Computed values

Formula  Space group  Case  Theory  Result  measured
9R-silicon  -  -  r²SCAN, quasi-harmonic to first order  thermal expansion coefficient along the c axis at 300 K calculated with r2SCAN 3.0 ppm/°C  Si (diamond, Fd-3m): linear thermal expansion coefficient 2.59 10⁻⁶/K (300 K)
Te5Se  P2/c, monoclinic  temperature: 300, bands: hse06, carriers: holes, doping: 19  phonons at Γ and the response to a field (r²SCAN)  zero-frequency dielectric constant ε(0) given to AMSET 14.4; ħω_po 9 meV  -
Al3Se4  P-3m1  -  r²SCAN+rVV10  minimum plasma energy over polarizations 0.22 eV; principal plasma energy ratio ħω_p,mid/ħω_p,max 1; integrated solar absorptance A_sol of an optically flat surface 63 %; T_vis (daylight, 10 nm thick film) 89 %; negative of the ratio of the real to the imaginary part of the permittivity at 633 nm 0.00; optical reflectance for 633 nm light 8 %  -
SrBa4O4  I4/m, tetragonal  -  r2SCAN  ρ 5.43 g/cm^3; energy above the convex hull of competing phases 111 meV atom⁻¹; E_coh 4.76 eV per atom; N(EF) 0.31 per eV per atom  -
AlZrMg2B8  Pm, monoclinic  -  r2SCAN  bulk modulus B0 186 GPa  -
La2(SeO3)2(SeO4)  C2/c  -  r2SCAN  bulk modulus B0 58 GPa  -
iron tetrafluoride  I4_1/a, tetragonal  -  HSE06  calculated bandgap 3.5 eV  -
Ca2SmTaO6  P21  -  r2SCAN  ρ 6.36 g/cm^3; energy above the convex hull of competing phases -13 meV atom⁻¹  -
Zr3Hf2C3  P6_3/mmc, hexagonal  -  r2SCAN  net spin moment 0.0 Bohr magnetons per atom  -
Tl2Ti2GeMoO10  Pna2_1, orthorhombic  -  r²SCAN+U  formation enthalpy -2.2 eV per atom  -
Al11Cu5Li16  F-43m, cubic  -  r2SCAN  net spin moment 0.0 Bohr magnetons per atom  -
Cu2LiSi  Fm-3m, cubic  -  r2SCAN  V/N 12 Å^3/atom  volume 12.04 Å³/atom (diffraction)